Computed values

crystal, symmetry, system, theory, remark, result, observed
CrKRb2F7, "P4/mbm, tetragonal", -, DFT-r2SCAN, -, magnetic moment 0.18 Bohr magnetons per atom, -
Sn4S5Se3, Cm, Cm order with 33% unlike pairs, DFT-r2SCAN, doubtful, conduction-band effective mass 0.33 m_0, -
ordered Hf0.75Zr0.25O2, "P-42m, tetragonal", uniaxial strain ε = +2% along [001], DFT-PBEsol, -, length of lattice vector a 5.025 angstrom; lattice parameter c 5.259 angstrom; theoretical density 9.438 g/cm3; mean nearest-neighbour distance 2.043 angstrom; shortest center-to-vertex distance in the Hf coordination polyhedron 2.035 angstrom; d_max from Hf to its first coordination shell 2.046 angstrom, -
GeS (germanium monosulfide), -, "two-dimensional crystal, in-plane εxx = εyy = +1.2%", DFT-PBE, -, E_vac − E_CBM 3.31 eV, -
Zn2CdMg3O6, "Cm, monoclinic", "+2% (001) biaxial strain, out-of-plane dimension fixed", LAK, -, conduction-band effective mass 0.29 m_0, -
Sr2Cu3InO7, Pmmm, +1% uniaxial strain along [001], PET-MAD-S 1.6 (machine-learned potential), -, cell volume per atom 12.3 Å3/atom, -
Zn2NCl, "P3m1, trigonal", +1% (0001) biaxial strain, DFT (LDA), -, cell volume per atom 15.9 Å3/atom, -
ordered Sn0.5Ge0.25Si0.25, "R3m, rhombohedral", +2.4% (0001) biaxial strain, PBE0, -, theoretical Eg (direct) 0.682 eV, -
Li7AgO4, "Cm, monoclinic", -, DFT-PBEsol, -, conduction-band effective mass 0.64 m_0, -
ordered Al0.25In0.75P0.25As0.75, "Pm, monoclinic", at a pressure of 3 GPa, DFT-PBE, doubtful, directionally averaged hole effective mass (harmonic mean) 0.095 m_0, -
CaLiP, "P-62m, hexagonal", +2% (0001) biaxial strain, HSE06@PBE, -, theoretical Eg (direct) 2.356 eV, -
MoTa5N6, "P-6m2, hexagonal", +1.2% (0001) biaxial strain, DFT-r2SCAN, -, D(E) averaged from about 0.4 eV below to about 0.4 eV above EF 0.161 states/eV per atom; energy relative to the unstrained structure 7.604 meV per atom; average in-plane stress (tensile positive) 9.250 GPa, -
ordered MoSe1.5Te0.5, "P3m1, trigonal", -, GW (G₀W₀@PBE), doubtful, theoretical Eg (direct) 1.484 eV, "MoSe1.5Te0.5 (alloy, P63/mmc): optical gap 1.42 eV (1 layer, photoluminescence peak)"
Sn4Mg7Ca, "P-43m, cubic", -, DFT-PBE, -, cell volume per atom 27.5 Å3/atom, -
GaCr2As, "P21, monoclinic", -, DFT-PBEsol, -, E_form -0.04 eV per atom, -
NiIrGeSi, "Pm, monoclinic", -, DFT-PBE, -, cell volume per atom 14.3 Å3/atom, -
GaY3O6, "R3, rhombohedral", -, MACE-MPA-0+D3(BJ) (machine-learned potential), -, lowest Γ-point phonon frequency excluding acoustic modes (imaginary reported as negative) 143.9 cm-1, -
Mn3PbFe4O12, "Immm, orthorhombic", -, DFT-r2SCAN, -, maximum site-projected spin moment 3.970 μ_B, -
ordered Ga0.5Al0.5P0.5As0.5, "P3m1, trigonal", -0.5% (0001) biaxial strain, GLLB-SC, -, directionally averaged hole effective mass (harmonic mean) 0.250 m_0, -
IrLaKO4, "I4mm, tetragonal", -, r²SCAN+rVV10, -, D(E) averaged from about 0.2 eV below to about 0.2 eV above EF 0.517 states/eV per atom, -
AlVSe4, -, sheet, DFT-r2SCAN, -, workfunction 5.60 eV, -
LiCs2SbI6, "Fm-3m, cubic", -, DFT-PBEsol, -, length of lattice vector a 11.79 angstrom; theoretical density 4.684 g/cm3; mean nearest-neighbour distance 3.171 angstrom; shortest center-to-vertex distance in the Cs coordination polyhedron 4.169 angstrom; d_max from Cs to its first coordination shell 4.169 angstrom, -
B5NP4, "Cm, monoclinic", -, GFN1-xTB (tight binding), -, lowest Γ-point phonon frequency excluding acoustic modes (imaginary reported as negative) 188.9 cm-1, -
InBPAs, "Pm, monoclinic", -, DFT-PBEsol, -, D(E) averaged from about 0.4 eV below to about 0.4 eV above EF 0.100 states/eV per atom, -
AlScLuN3, "Imm2, orthorhombic", -, PET-OMat-S+D3(BJ) (machine-learned potential), -, cell volume per atom 11.0 Å3/atom, -
CuW, "P4/mmm, tetragonal", -, DFT-PBE, -, D(E) averaged from about 0.2 eV below to about 0.2 eV above EF 0.788 states/eV per atom; average electron speed at the Fermi level 4.899 10⁵ m/s, -
Ge6SeTe5, Cm, +2% biaxial strain in the (001) plane, SCAN, -, conduction-band effective mass 0.21 m_0, -
Ni6PtFe, "Fm-3m, cubic", +1% (111) biaxial strain, DFT-PBE, -, D(E) averaged from about 0.2 eV below to about 0.2 eV above EF 1.200 states/eV per atom; spin polarisation near the Fermi level -70.58 %; maximum site-projected spin moment 3.092 μ_B; energy relative to the unstrained structure 2.910 meV per atom; average in-plane stress (tensile positive) 3.886 GPa, -
TiWO4, "Imm2, orthorhombic", +3.6% (001) biaxial strain, DFT-PBEsol, -, cell volume per atom 16.0 Å3/atom, -
ZrTe2 (zirconium ditelluride), -, "two-dimensional crystal, in-plane εxx = εyy = +0.75%", DFT-PBE, -, D(E) averaged from about 0.2 eV below to about 0.2 eV above EF 0.320 states/eV per atom, -
Ag3VO4 (silver orthovanadate), "C2/c, monoclinic", -2.25% (001) biaxial strain, r²SCAN+rVV10, -, directionally averaged hole effective mass (harmonic mean) 1.221 m_0, -
ScP2S4I, "P4/mmm, tetragonal", -, DFT-r2SCAN, -, D(E) averaged from about 0.2 eV below to about 0.2 eV above EF 0.267 states/eV per atom, -